Simulation summary

At the PBE+D3(BJ) level, a 2D sheet of HfSeTe [Cm, #8] (2 ML) shows an average nearest-neighbor distance ⟨d_NN⟩ of 2.732 Å, a thickness between the outermost atoms of 10.15 Å and a mean interlayer distance of 6.438 Å. According to PBE, a (110)-oriented Fe3Pd surface [Fm-3m, #225] (film 8.3 angstroms in thickness) has an electron work function of 4.5 eV. At the r2SCAN level, Hg3Li [P6_3/mmc, #194] shows a mean atomic volume of 22 Å3/atom. At the SCAN level, a B dopant on a Si site (site 2 of 2) in alpha-Si3N4 (substitution level 1/12) (remark: doubtful: the moment doesn't fit the electron count, so bands are partly filled on this k-mesh) shows a net spin magnetisation per cell of 0.500 Bohr magnetons and a largest atomic spin magnetic moment of 0.083 Bohr magnetons. According to PBE, a Nb dopant on a Si site in Fe2SiO4 spinel (substitution level 1/4) has an average DOS within approximately ±0.4 eV of the Fermi level of 0.332 states/eV per atom, a degree of spin polarisation around E_F of -99.92 %, a net spin magnetisation per cell of 31 Bohr magnetons and a largest atomic spin magnetic moment of 3.455 Bohr magnetons. At the LDA level, ordered Si0.5Ge0.5O2 [P2_1, #4] shows a computed electronic band gap of 4.3 eV. At the r2SCAN level, a 2D sheet of 2H-MoTe2 (1-layer) shows a computed electronic band gap of 1.2 eV. When MoTe2 (P63/mmc) is measured, the optical gap is 1.07 eV (film, 2 layers, room-temperature photoluminescence). At the PBE level, a neutral N vacancy in Ti2CN [P4/mmm, #123] (relative to the pure elements, supercell of 32 atoms) shows a ΔE_f of 2.7 eV. At the PBE+D3 level, a (100)-oriented BaTe3 surface [P-42_1m, #113] (film 15.8 angstroms in thickness) shows an EA of 4.0 eV. According to HSEsol, a (010)-oriented SnAg2BaS4 surface [I222, #23] (film 7.1 angstroms in thickness) has an EA of 3.8 eV. According to HSEsol, Mg substituting for Cd in wurtzite CdSe [P63mc] (1 in 18) has a computed largest gap near E_F of 1.536 eV and a computed HOMO-LUMO gap of 1.536 eV. Experiment gives undoped CdSe (P63mc) a band gap of 1.8 eV (0 K). According to r2SCAN, a (110)-oriented 3C-SiC surface (H-terminated 9.3 Å slab) has a VBM depth below vacuum of 5.3 eV. At the r2SCAN level, an Al dopant on a Cd site in CdTe (substitution level 1/16) shows a substitutional energy of 1.2 eV. According to PBE, a Sn dopant on an In site (site 3 of 5) in GaIn5P2As4 [Pm, #6] (substitution level 1/10) has a cell length a of 7.440 Å, a lattice parameter b of 4.284 Å, a c lattice constant of 10.48 Å, an average bond length at the dopant site (4 nearest neighbors) of 2.667 Å and a relative change in volume per atom of 1.112 %. At the BLYP+D3 level, a neutral Mg vacancy (site 1 of 2) in MgZnO2 [Cm] (36-atom cell) shows a net spin magnetisation per cell of 2 Bohr magnetons and a largest atomic spin magnetic moment of 0.363 Bohr magnetons. According to PBE, a neutral In vacancy in a sheet of ordered In0.5Ga0.5Se (relative to the pure elements, supercell of 32 atoms) has a ΔE_f of 2.8 eV.